1. stannite-type Cu2CoSiS4, +1.6% biaxial strain in the (001) plane, other dimensions held: DFT-PBEsol magnetic moment per atom 0.00 μB/atom
2. Cu3VO4 in I-42m, No. 121: PBE+rVV10L (remark: doubtful: the gap is so narrow that the bands may be crossed or inverted) theoretical bandgap 0.11 eV [observed: optical gap = 1.17 eV (roughly, at an unstated temperature, by diffuse reflectance, on a powder)]
3. InNbO4 in Cmmm: hybrid DFT (HSE06) theoretical bandgap 3.54 eV
4. GeSc4Te7 in P-3m1: rev-vdW-DF2 D_calc 5.424 g cm⁻³, average nearest-neighbor distance ⟨dNN⟩ 2.888 Å, cell parameter a 4.129 Å, average distance from the Sc site to its 6 nearest neighbors 2.942 Å
5. ordered CdS0.8Te0.2 in I4/m, No. 87: DFT (LDA) atomic volume 21.0 Å³/atom
6. BaMgSe2 in R-3m, No. 166, at 4 GPa: DFT-PBE atomic volume 26.3 Å³/atom
7. ordered Hg0.5Zn0.5Te in P-4m2, No. 115: DFT-PBEsol E_f -0.27 eV atom⁻¹
8. HfMoSi in F-43m: PET-OMat-S (machine-learned potential) E_f 0.38 eV atom⁻¹